Simulation summary

* Bi2Mn(TeO6)(SeO4)2 (P-31c): r2SCAN+rVV10 average volume per atom 14 Å^3/atom
* Ti3Cr2Si3 (P63/mcm): r²SCAN average volume per atom 14 Å^3/atom
* Sr7Pt8GaOF47 (P1): r2SCAN0 average volume per atom 15 Å^3/atom
* SiC (P63): HSEsol average volume per atom 10 Å^3/atom; vs experimental value: SiC (R3m): volume = 10.36 Å³/atom (diffraction)
* rhombohedral InTa4S8 (#160): r²SCAN average volume per atom 20 Å^3/atom
* CrB-type HfAl (Cmcm): r²SCAN average volume per atom 19 Å^3/atom
* triclinic PtAl7F24 (#2): r²SCAN average volume per atom 12 Å^3/atom
* NaPdIn2 (Fm-3m): r²SCAN average volume per atom 20 Å^3/atom
* tetragonal MgZnO2 (#141): r²SCAN average volume per atom 10 Å^3/atom
* Heusler Pd2HfSn: r²SCAN average volume per atom 18 Å^3/atom
* tetragonal Y2Pd4AlSn (#123): PBEsol average volume per atom 18 Å^3/atom
* hexagonal Rb2Si4O9 (#189): r2SCAN+rVV10 average volume per atom 18 Å^3/atom
* NaLuO2 (R-3m): r²SCAN average volume per atom 13 Å^3/atom
* rhombohedral AcCu7In6O14 (#148): r2SCANh average volume per atom 14 Å^3/atom
* hexagonal Ca3Cu2ZnAs3 (#189): HSE06 average volume per atom 21 Å^3/atom
* Ag3As2O7 (Pnma): r²SCAN average volume per atom 14 Å^3/atom
* Y4Ru3Pt9 (Pm-3m): r²SCAN average volume per atom 17 Å^3/atom
* orthorhombic LaRh2As (#63): r2SCAN+rVV10 average volume per atom 19 Å^3/atom
* cubic ScMgNi4 (#216): r²SCAN average volume per atom 13 Å^3/atom
* orthorhombic ZrAl (#55): r²SCAN average volume per atom 19 Å^3/atom
* Ta4NbRe5 (Pm): r²SCAN average volume per atom 16 Å^3/atom
* delta-LiV2O5: PBE0 average volume per atom 13 Å^3/atom; vs experimental value: volume = 12.53 Å³/atom (diffraction)
* BeGa2SiAs4 (I-4): r²SCAN average volume per atom 21 Å^3/atom
* monoclinic Co47RuSi23B (#6): r²SCAN average volume per atom 10 Å^3/atom